Computed values

ordered TiCl1.5Br1.5, two-dimensional structure, +2% equibiaxial in-plane strain by PBEsol (remark: doubtful) -> conduction band minimum below the vacuum level 5.01 eV
zinc blende aluminum phosphide (No. 216), (001)-plane biaxial strain: +2.25%, cell clamped out of plane by GW (G₀W₀@PBEsol) -> calculated Eg 2.22 eV; vs observed: unstrained AlP (F-43m): band gap 2.45 eV (300 K, indirect absorption edge)